Computed values

bcc Mo; r2SCAN; electrical resistivity of a square nanowire 8 nm wide at 300 K (r2SCAN, with any SOC correction) 14.1 μΩ·cm; electron mean free time in the Drude model at 300 K 11.9 fs; electrical resistivity due to phonon scattering at 77 K in the Ziman approximation, using r2SCAN with any correction for spin-orbit interaction 0.59 μΩ·cm; r2SCAN plasma frequency 8.67 eV; temperature coefficient of the phonon-limited resistivity at 300 K (r2SCAN, with any spin-orbit correction) 0.381 % per K; ρ_max/ρ_min over directions (r2SCAN, SOC-corrected where applicable) 1.00 [experimental value: plasma energy 7.46 eV (by Drude fit to optical constants)]